Computed values

DFT-r2SCAN run on cubic Laves phase LaIr₂ finished: formation energy = -0.78 eV/atom
DFT-r2SCAN run on μ-Mo₆Fe₇ finished: formation energy = 0.13 eV/atom
spin-polarised G₀W₀@r2SCAN run on iron(III) titanate [No. 63], start: r²SCAN finished: margin from the conduction edge up to the lowest empty d level by G0W0 from r2SCAN = 0.00 eV
DFT-r2SCAN run on (101̄0)-oriented β-niobium subnitride surface [No. 162] finished: work function = 3.25 eV
DFT-r2SCAN run on akimotoite (MgSiO3) [R-3] finished: volume = 8.8 Å³/atom; vs measured: volume = 8.75 Å³/atom (diffraction)
DFT-r2SCAN run on (0001)-oriented KTi₄N₅ surface [No. 166] finished: work function = 2.71 eV
the RPA on formation and cohesion (on r2SCAN's orbitals) run on SrBe₃O₄ [No. 190] finished: formation energy by the RPA = -3.06 eV per atom, cohesive energy by the RPA = 5.68 eV per atom
r2SCAN+U run on MgMoF₆ [No. 148] finished: shear modulus = 26 GPa, Young's modulus = 55 GPa
DFT-r2SCAN run on LaGe [Cmcm], (010) surface finished: surface energy = 0.93 J/m2
r2SCAN+U run on MnSnTeO₆ [No. 150] finished: volume = 12.0 Å³/atom
r2SCAN+DMFT at 600 K run on K2MnS2 [Ibam] finished: magnetic ions' share of the states at the poorer edge of the gap by DMFT, taken as 0 if there is no gap or a wide band sets it = 40 %
AFQMC on the volume (with the RPA's size correction) run on sodium hexafluorophosphate [No. 225] finished: volume by AFQMC = 14.45 Å³ per atom, correction by AFQMC to the volume = 1.2 %; vs measured: volume = 13.79 Å³/atom (diffraction)
r2SCAN+rVV10 run on Mg2Cd2TeSe3 [C2] finished: formation energy = -1.00 eV/atom
DFT-r2SCAN run on (110)-oriented Co₈N surface [No. 225] finished: work function = 4.52 eV
DFT-r2SCAN run on Sr₂Ru₂O₇ [No. 227] finished: formation energy = -1.89 eV/atom
DFT-r2SCAN run on (102)-oriented In₂GeS surface [No. 122] finished: surface energy = 0.56 J/m2